Simulation summary

ZnWO4 [P2/c] was studied in LAK, where its longitudinal speed of sound equals 5.33 km/s, its transverse speed of sound equals 2.58 km/s and its Debye temperature equals 380 K.
Experimentally, VC0.5 (alloy, orthorhombic, Pbcn) has a Debye temperature of 490 K (calorimetric). Within rVV10, V2C [Pbcn] is found to have a longitudinal speed of sound of 8.32 km/s, a transverse speed of sound of 4.51 km/s and a Debye temperature of 672 K.
Measurements on Mg2Si (Fm-3m) find a Debye temperature of 578 K (from elastic constants, from measured elastic constants). antifluorite Mg2Si was studied in revPBE+D3, where its longitudinal speed of sound equals 7.85 km/s, its transverse speed of sound equals 4.95 km/s and its Debye temperature equals 596 K.
Experiment gives Os (P63/mmc) a longitudinal speed of sound of 5750 m/s (polycrystal, 293 K), a transverse speed of sound of 3340 m/s (hcp) and a Debye temperature of 467 K (compiled low-temperature limit). Within optB88-vdW, Os [P63/mmc] is found to have a longitudinal speed of sound of 5.76 km/s, a transverse speed of sound of 3.38 km/s and a Debye temperature of 459 K.
Experimentally, Ba4Au3Ge20 (Pm-3n) has a Debye temperature of 251 K (type-I clathrate, diffraction, powder XRD ADPs). Within r2SCAN+D3, Ba4Au3Ge20 [Pm-3n] is found to have a longitudinal speed of sound of 4.01 km/s, a transverse speed of sound of 2.14 km/s and a Debye temperature of 249 K.
When FeGa3 (P42/mnm) is measured, the Debye temperature is 382 K (single crystal, calorimetric, T^3 term of heat capacity below 3 K). Within PBE, FeGa3 [P42/mnm] is found to have a longitudinal speed of sound of 5.31 km/s, a transverse speed of sound of 3.12 km/s and a Debye temperature of 406 K.
When BaSnO3 (Pm-3m) is measured, the longitudinal speed of sound is 6.37 km/s (at 95% of full density, at room temperature, by ultrasonic pulse-echo, on a polycrystal), the transverse speed of sound is 3814 m/s (ceramic, 95% dense, ultrasonic pulse-echo) and the Debye temperature is 522 K (cubic, ceramic, from elastic constants). Within BLYP, cubic BaSnO3 [Pm-3m] is found to have a longitudinal speed of sound of 5.87 km/s, a transverse speed of sound of 3.51 km/s and a Debye temperature of 467 K.
Measurements on RbC8 (Fddd) find a Debye temperature of 361.9 K (calorimetric, low-temperature calorimetry). Within AM05, rubidium-intercalated graphite (RbC8) is found to have a longitudinal speed of sound of 8.80 km/s, a transverse speed of sound of 5.27 km/s and a Debye temperature of 349 K.